DFT results

Q: What does r2SCAN meta-GGA give for RbBiO3 (space group R-3)?
A: The net magnetic moment μ is 0.00 μ_B/atom.

Task: estimate the r²SCAN+rVV10 result for Ag2MgSiS4 (space group Pc).
Answer: density 3.84 g/cm3, energy relative to the most stable decomposition products 16 meV/atom and E_coh per atom 3.94 eV per atom

Task: estimate the r2SCAN meta-GGA result for the (2 2 1) facet of inverse perovskite La3InO.
Answer: γ_surf 1.04 J/m^2

Q: What does r2SCAN meta-GGA give for a neutral O-site vacancy in copper niobium oxide CuNbO3 (space group C2) (at the O-rich extreme)?
A: The energy of formation is 4.64 eV.

Task: estimate the r²SCAN+U result for the barium titanium oxide Ba2Ti5O9 (space group Pmm2).
Answer: ΔHf -3.08 eV per atom

Task: estimate the r2SCAN meta-GGA result for the (10-10) facet of lanthanum aluminum hydride LaAlH6 (space group R-3m).
Answer: γ_surf 0.62 J/m^2

Q: What does r2SCAN meta-GGA give for the calcium platinum germanide CaPt3Ge (space group P4/nmm)?
A: The net magnetic moment μ is 0.00 μ_B/atom.

Task: estimate the DFT (PBEsol) result for YZrSn (space group P4/nmm).
Answer: ΔHf -0.67 eV per atom

Q: What does HSE06 hybrid DFT give for Tl2HfS3 (space group P21/m)?
A: The net magnetic moment μ is 0.00 μ_B/atom.

Q: What does r2SCAN meta-GGA give for the (010) surface of Hf2Ti3Ga4 (space group Cmcm)?
A: The γ_surf is 1.93 J/m^2.

Task: estimate the r2SCAN meta-GGA result for intermetallic BaPt3Cu2 (space group P6/mmm).
Answer: area fraction of {0001} facets in the Wulff shape 4.2 %

Q: What does r²SCAN+U give for CoMn2O4 (space group I41/amd)?
A: The compression modulus is 155 GPa.

Q: What does r²SCANh give for Zn8Ti7RuN16 (space group P1) (no spin)?
A: The ΔHf is -0.90 eV per atom.

Q: What does r²SCAN+rVV10 give for ordered Ga0.75Al0.25P (space group P-43m)?
A: The average volume per atom is 20.2 Å³/atom.

Task: estimate the r2SCAN meta-GGA result for the (0 1 1) facet of scandium cobalt telluride Sc7Co2Te2 (space group Imm2).
Answer: γ_surf 0.80 J/m^2

Task: estimate the r²SCAN+rVV10 result for Ba2SbH (space group P4/nmm).
Answer: CB to CB+1 separation ΔE at the CBM k-point 0.08 eV, smallest separation ΔE_min to the next band for near-edge hole states 0.00 eV, mh* along the lightest direction 0.31 m_e, maximum eigenvalue of the hole effective-mass tensor 1.63 m_e, magnitude of the exchange splitting of the valence band edge 0.00 eV and vertical energy spacing from the valence band edge to the next band below 0.00 eV

Task: estimate the r²SCAN+rVV10 result for HgZn4Se5 (space group R3m).
Answer: density 6.02 g/cm3, energy relative to the most stable decomposition products 24 meV/atom and E_coh per atom 2.79 eV per atom

Task: estimate the r2SCAN meta-GGA result for the strontium protactinium iridium fluoride Sr8Pa3IrF44 (space group P1).
Answer: density 4.59 g/cm3, energy relative to the most stable decomposition products 70 meV/atom and E_coh per atom 4.69 eV per atom

Task: estimate the r²SCAN+rVV10 result for Cu2CdSnSe2S2 (space group C2).
Answer: calculated band gap Eg 0.13 eV

Q: What does r2SCAN meta-GGA give for the (100) surface of Cu4Au5 (space group I4/mmm)?
A: The γ_surf is 1.20 J/m^2.

Q: What does r²SCAN+D4 give for the tantalum platinum selenide Ta2PtSe7 (space group C2/m)?
A: The elongation of the crystal's equilibrium form is 1.44, the flatness of the equilibrium crystal habit is 2.9, the percentage area of the main crystallographic form in the equilibrium habit is 63 %, the Wulff-averaged surface energy is 0.29 J/m^2, the nanoparticle formation energy (size 5 nm) is -0.651 eV per atom and the sphericity Ψ of the equilibrium particle shape is 0.68.

Task: estimate the r²SCANh result for the magnesium cadmium zinc sulfide Mg24CdZn7S32 (space group P-43m).
Answer: calculated band gap Eg 4.16 eV

Q: What does r2SCAN meta-GGA give for the molybdenum nickel phosphide MoNiP2 (space group P63/mmc)?
A: The DFT-r2SCAN adsorption energy of atomic hydrogen is -0.64 eV, the DFT-r2SCAN adsorption energy of atomic sulfur is -1.568 eV and the r²SCAN adsorption energy difference ΔE_H* − ΔE_S* is 0.93 eV.

Q: What does the study of a defect (r²SCAN+rVV10, along one configuration coordinate) give for Mn on Ge's site in Ag2ZnGeTe4 (space group I-4)?
A: The full width at half height of the defect luminescence band at 300 K is 0.12 eV.

Q: What does r2SCAN meta-GGA give for intermetallic TiRh2Cu (space group P4/mmm)?
A: The modulus of elasticity in shear is 69 GPa and the elastic modulus (E) is 187 GPa.

Task: estimate the r2SCAN meta-GGA result for Cu2HgSnTe2Se2 (space group C2).
Answer: ΔHf -0.25 eV per atom

Q: What does the study of adsorption in HSE06 (starting from r²SCAN's structures) give for the (010) surface of Zr2Rh5Si3 (space group Cmc21)?
A: The CO adsorption energy (HSE06) is -1.834 eV.

Task: estimate the r2SCAN meta-GGA result for ordered YTe0.25Se0.75 (space group P63/mmc).
Answer: ΔHf -1.91 eV per atom

Experiment gives Nb2F5 (Im-3m) a volume of 13.08 Å³/atom (diffraction).
Q: What does r²SCAN+rVV10 give for the niobium fluoride Nb2F5 (space group Im-3m)?
A: The average volume per atom is 12.9 Å³/atom.

Task: estimate the r2SCAN meta-GGA result for ordered ZnSn0.5Si0.5N2 (space group Pc).
Answer: density 5.88 g/cm3, energy relative to the most stable decomposition products 12 meV/atom and E_coh per atom 4.27 eV per atom

Q: What does r2SCAN meta-GGA give for the hafnium niobium nitride HfNbN (space group P4/nmm)?
A: The density is 11.24 g/cm3, the energy relative to the most stable decomposition products is 45 meV/atom, the E_coh per atom is 7.09 eV per atom and the DOS at EF is 0.49 per eV per atom.

Task: estimate the r2SCAN meta-GGA result for the (0 0 1) facet of ordered TlSe0.5S0.5 (space group Fmmm).
Answer: γ_surf 0.16 J/m^2